First-principles data

- ordered Ta0.5Nb0.5P in P4/mmm, #123: DFT (PBE) theoretical density 8.582 g cm⁻³, ⟨d_NN⟩ 2.531 angstrom, unit cell dimension a 3.583 angstrom, cell parameter along the c axis 5.062 angstrom, average distance from the P site to its 6 nearest neighbors 2.533 angstrom
- ordered Mg0.25Zn0.75O in Cm, #8, chemically ordered, P3m1: DFT-LDA theoretical density 5.155 g cm⁻³, ⟨d_NN⟩ 1.950 angstrom
- InAlNSb in Pmm2, #25: DFT (PBEsol) theoretical density 5.641 g cm⁻³, ⟨d_NN⟩ 2.184 angstrom, unit cell dimension a 3.263 angstrom, b lattice parameter 4.277 angstrom, cell parameter along the c axis 5.855 angstrom, average distance from the N site to its 4 nearest neighbors 2.089 angstrom
- PbLa2ZrO6 in I-42m, #121: DFT (PBEsol) theoretical density 6.850 g cm⁻³, ⟨d_NN⟩ 2.262 angstrom, unit cell dimension a 5.868 angstrom, cell parameter along the c axis 9.465 angstrom, average distance from the La site to its 6 nearest neighbors 2.354 angstrom
- MgTe3 in P-421m: DFT (PBEsol) theoretical density 5.157 g cm⁻³, ⟨d_NN⟩ 2.855 angstrom, cell parameter along the c axis 4.341 angstrom, average distance from the Mg site to its 14 nearest neighbors 3.943 angstrom
- ordered SnHf0.5Zr0.5O3 in P4mm, #99: DFT (r2SCAN) theoretical density 7.034 g cm⁻³, ⟨d_NN⟩ 2.090 angstrom, unit cell dimension a 5.766 angstrom, cell parameter along the c axis 4.282 angstrom, average distance from the Sn site to its 4 nearest neighbors 2.436 angstrom
- CdHfSb2 in P3m1: DFT (PBE) theoretical density 7.294 g cm⁻³, ⟨d_NN⟩ 2.867 angstrom, unit cell dimension a 4.706 angstrom, cell parameter along the c axis 6.345 angstrom, average distance from the Hf site to its 4 nearest neighbors 2.880 angstrom
- zinc-blende Si0.5Ge0.5 in F-43m, #216, -1.6% equibiaxial strain in (110): DFT (PBEsol) theoretical density 4.034 g cm⁻³, ⟨d_NN⟩ 2.371 angstrom, minimum distance from Ge to its nearest neighbors 2.371 angstrom, longest Ge–neighbour distance in the first coordination sphere 2.388 angstrom, perpendicular strain ε_⊥ along the (110) normal 0.822 %
- PbSiGe2 in P3m1, #156: DFT (PBE) theoretical density 5.798 g cm⁻³, ⟨d_NN⟩ 2.551 angstrom, unit cell dimension a 4.225 angstrom, cell parameter along the c axis 21.15 angstrom, average distance from the Pb site to its 4 nearest neighbors 2.703 angstrom
- CuIn in Pm-3m, #221: DFT (PBEsol) theoretical density 8.812 g cm⁻³, ⟨d_NN⟩ 2.795 angstrom, unit cell dimension a 3.227 angstrom, minimum Cu–neighbor distance d_min 2.795 angstrom
- YScO3 in P3m1: DFT (PBE) theoretical density 4.794 g cm⁻³, ⟨d_NN⟩ 2.172 angstrom, unit cell dimension a 3.543 angstrom, cell parameter along the c axis 5.795 angstrom, average distance from the Y site to its 6 nearest neighbors 2.312 angstrom; vs measured: YScO3 (perovskite, Pnma): density = 4.931 g/cm³ (from unit-cell volume)
- Pd3Au3Sn2 in R-3m, #166: DFT (r2SCAN) theoretical density 13.49 g cm⁻³, ⟨d_NN⟩ 2.754 angstrom, unit cell dimension a 4.549 angstrom, cell parameter along the c axis 23.64 angstrom, average distance from the Pd site to the atoms in its nearest-neighbour shell 2.848 angstrom
- ordered In0.25Ga0.75P0.5Sb0.5 in R3m, #160: DFT (PBE) theoretical density 4.877 g cm⁻³, ⟨d_NN⟩ 2.538 angstrom, unit cell dimension a 4.231 angstrom, cell parameter along the c axis 41.47 angstrom, average distance from the P site to its 4 nearest neighbors 2.543 angstrom
- LuNi4Sn in F-43m, #216, +1.5% equibiaxial strain in (001): DFT (PBE) theoretical density 10.09 g cm⁻³, ⟨d_NN⟩ 2.602 angstrom, minimum distance from Ni to its nearest neighbors 2.467 angstrom, longest Ni–neighbour distance in the first coordination sphere 2.521 angstrom, perpendicular strain ε_⊥ along the (001) normal -1.740 %
- EuNiPdAl9 in P-6m2, #187: DFT (PBEsol) theoretical density 4.360 g cm⁻³, ⟨d_NN⟩ 2.534 angstrom, unit cell dimension a 7.979 angstrom, cell parameter along the c axis 3.868 angstrom, average distance from the Ni site to its 3 nearest neighbors 2.244 angstrom
- TaO2 in P6_3/mmc, #194: PBE+D3(BJ) theoretical density 9.452 g cm⁻³, ⟨d_NN⟩ 2.079 angstrom, unit cell dimension a 2.964 angstrom, cell parameter along the c axis 9.835 angstrom, average distance from the O site to its 3 nearest neighbors 2.079 angstrom; vs measured: TaO2 (tetragonal, P42/mnm): density = 10 g/cm³ (298 K)
- fcc Sc: DFT (PBE) theoretical density 3.034 g cm⁻³, ⟨d_NN⟩ 3.265 angstrom, unit cell dimension a 4.617 angstrom, average distance from the Sc site to its 12 nearest neighbors 3.265 angstrom; vs measured: a = 4.541 Å (diffraction); Sc (α, P63/mmc): density = 3 g/cm³ (300 K)
- LaScN2 in P4/mmm, #123: DFT-LDA theoretical density 5.999 g cm⁻³, ⟨d_NN⟩ 2.445 angstrom, unit cell dimension a 3.464 angstrom, cell parameter along the c axis 4.889 angstrom, average distance from the Sc site to its 6 nearest neighbors 2.448 angstrom
- SrSi2 in P-3m1, #164: DFT (PBEsol) theoretical density 3.478 g cm⁻³, ⟨d_NN⟩ 2.653 angstrom, unit cell dimension a 3.966 angstrom, cell parameter along the c axis 5.039 angstrom, average distance from the Sr site to its 6 nearest neighbors 3.133 angstrom; vs measured: SrSi2 (phase not stated): density = 3.35 g/cm³ (cubic)
- Ti3V3C4Si2 in P3m1, #156: DFT (PBEsol) theoretical density 5.057 g cm⁻³, ⟨d_NN⟩ 2.145 angstrom, unit cell dimension a 2.979 angstrom, cell parameter along the c axis 17.12 angstrom, average distance from the V site to the atoms in its nearest-neighbour shell 2.052 angstrom
- Fe2PtCo in Pmmm, #47: DFT (PBEsol) theoretical density 12.48 g cm⁻³, ⟨d_NN⟩ 2.495 angstrom, unit cell dimension a 2.642 angstrom, b lattice parameter 3.517 angstrom, cell parameter along the c axis 5.238 angstrom, average distance from the Co site to its 12 nearest neighbors 2.552 angstrom
- NiAl in P63/mmc: DFT (PBEsol) theoretical density 5.841 g cm⁻³, ⟨d_NN⟩ 2.475 angstrom, unit cell dimension a 2.707 angstrom, cell parameter along the c axis 7.678 angstrom, average distance from the Ni site to its 12 nearest neighbors 2.591 angstrom; vs measured: NiAl (B2, Pm-3m): density = 5.9 g/cm³
- Hf3Mo3CN5 in P2/m, #10: DFT (PBEsol) theoretical density 11.64 g cm⁻³, ⟨d_NN⟩ 2.142 angstrom, unit cell dimension a 5.386 angstrom, b lattice parameter 3.123 angstrom, cell parameter along the c axis 7.682 angstrom, angle β between the conventional lattice vectors a and c 91.04 degrees
- LaAu3InAl in P2/m, #10: DFT (PBE) theoretical density 11.16 g cm⁻³, ⟨d_NN⟩ 2.842 angstrom, unit cell dimension a 5.549 angstrom, b lattice parameter 4.602 angstrom, cell parameter along the c axis 5.715 angstrom, angle β between the conventional lattice vectors a and c 117.3 degrees